Calculated properties

## Li2PdGe (lithium palladium germanide) (F-43m), wavelength: 633, thickness: 10
PBEsol results
smallest principal value of ħω_p: 7.36 eV
ratio of the second-largest to the largest principal plasma energy: 1
optical transmission window width above the lowest-energy plasmon: 0.00 eV
optical reflectance for 633 nm light: 90 %
localised surface plasmon Q factor (−ε1/ε2) for 633 nm light: 5.12
CIE L*: 91

## CaY2Te4 (C2/m)
r²SCAN results
average volume per atom: 35.3 A^3/atom

## InSbF6 (R-3)
a fit to the RPA's screening (on r2SCAN's bands) results
reciprocal screening length: 1.31 Å⁻¹

## H3Nb4S6Se2 (P-6m2)
r2SCAN+rVV10 results
average volume per atom: 16.6 A^3/atom

## CuAl (Pm-3m)
r²SCAN results
signed spin polarisation of the current (majority +, minority −): 0.00 %
ωp,min over all directions: 7.30 eV
largest plasma energy ħω_p along any direction: 7.30 eV
resistivity × mean free path (ρλ): 10.0 10⁻¹⁶ Ω m²
resistivity times electron mean free path along the axis where the product is smallest: 10.0 10⁻¹⁶ Ω m²
resistivity scaling figure of merit ρ0 × λ (worst axis): 10.0 10⁻¹⁶ Ω m²

## YIn7 intermetallic (Fm-3m)
r²SCAN results
G: 14 GPa
Young's modulus: 38 GPa

## orthorhombic Gd2O5Ti
Boltzmann equation in r2SCAN results
remark: without scattering by spins
highest-to-lowest directional ratio of lattice thermal conductivity κl at 300 K obtained by solving the BTE with r2SCAN force constants: 1.78
minimum over directions of the r2SCAN lattice thermal conductivity (LTC) at 300 K: 5.25 W m⁻¹ K⁻¹
Tr(κL)/3 at 300 K from DFT (r2SCAN) and the Boltzmann transport equation: 6.71 W m⁻¹ K⁻¹

## Mn3Co4Si (manganese cobalt silicide) (R-3m)
r²SCAN results
mean imaginary relative permittivity ε″ due to interband transitions in the 800–2500 nm range: 28.5
mean absorption cross section per unit volume of a small sphere in water at wavelengths from 700 to 1350 nm: 7.86 μm² per μm³
mean absorption cross section per unit volume of a small sphere in water at wavelengths from 400 to 700 nm: 7.4 μm² per μm³

## GeSe (Cmcm)
r2SCAN+D4 results
remark: without scattering by electrons
r2SCAN-BTE κl ∥ a at 300 K: 8.98 W m⁻¹ K⁻¹
lattice thermal cond. κ_latt ∥ b (T = 300 K, r2SCAN, Boltzmann eq.): 0.77 W m⁻¹ K⁻¹
lattice thermal conductivity κL in the c direction at 300 K from the phonon BTE with the r2SCAN functional: 6.64 W m⁻¹ K⁻¹
direction-averaged phonon thermal conductivity of the isotopically pure crystal at 300 K from the Boltzmann transport equation with r2SCAN: 5.66 W m⁻¹ K⁻¹
lattice thermal conductivity along the most conductive direction at 300 K (BTE, r2SCAN): 8.98 W m⁻¹ K⁻¹
measured: GeSe (Pnma): thermal conductivity = 1.57 W/(m K) (polycrystal, 94% dense, 300 K, laser flash), thermal conductivity = 1.8 W/(m K) (polycrystal, 300 K)

## K2NiF4-type Ca2O4Si
r²SCAN results
crystal density: 3.87 g/cm3
formation energy with respect to competing phases: 157 meV per atom
E_coh per atom: 6.04 eV atom⁻¹
measured: Ca2O4Si (phase not stated): density = 3.28 g/cm³ (293 K)

## YCo intermetallic (Pm-3m)
r²SCAN results
formation enthalpy: -0.09 eV atom⁻¹

## Ba3Au4Sn4 (Immm), (101) surface
r²SCAN results
work function: 2.67 eV